Simulation summary

At the r2SCAN meta-GGA level, Bi3FeO6 (Cmc21) shows a net magnetization of 0.0 μB per atom.
According to a test of r²SCAN+U's magnetic order (no splitting calculated), K₂Ni₃F₈ (P2₁/c) (remark: not an altermagnet) has a HSE06 mean altermagnetic band splitting of 0.000 eV.
At the r2SCAN meta-GGA level, HfZr₃C₂ (R3̄m) shows an average volume per atom of 17 Å³ per atom.
In experiments on PbI2 (P-3m1), the band gap is 2.55 eV and the band gap is 2.32 eV (hexagonal, 298 K). According to HSE06 hybrid DFT, 2H-PbI2 (P-3m1) has a calculated minimum direct band gap of 2.93 eV and a calculated Eg (with SOC) of 2.04 eV.
According to r2SCAN meta-GGA, ZrTiN (Pmmn) has a shear modulus of elasticity of 93 GPa and an E of 235 GPa.
Measurements on Ag2CdSiS4 (Pmn21) find a band gap of 2.56 eV (powder, diffuse reflectance). According to HSE06 hybrid DFT, Ag2CdSiS4 (Pmn21) has a calculated band gap Eg of 2.2 eV.
In the lab, Zn3V2O8 (Cmce) shows a density of 5000 kg/m³, or 5 g/cm³. According to derived from the RPA on the volume (on r²SCAN's orbitals), Zn3V2O8 (Cmce) has a density (RPA) of 4.835 g cm⁻³.
According to r²SCAN+rVV10, ZrTaTe₄ (P3̄m1) has a volumetric mass density of 7.51 g cm⁻³, a formation energy with respect to competing phases of 43 meV/atom, a cohesive energy Ec of 4.76 eV/atom and a total DOS at the Fermi energy of 0.57 per eV per atom.
At the r²SCAN+U+rVV10 level, LiVHP₃O₁₀ (Pca2₁) (remark: the magnetic order is undecided) shows a net magnetization of 0.1 μB per atom.
According to r²SCAN+U, Mg₄VO₅ (I4/m) has a formation energy of -2.9 eV/atom.
According to r2SCAN meta-GGA, Pd₂Sn₃ (P6₃/mmc) has an average volume per atom of 22 Å³ per atom.
When Sr2VO4 (I4/mmm) is measured, the band gap is 0.2 eV (film, optical conductivity). At the r2SCAN meta-GGA level, α-Sr2VO4 (I4/mmm) shows a calculated band gap Eg of 0.0 eV.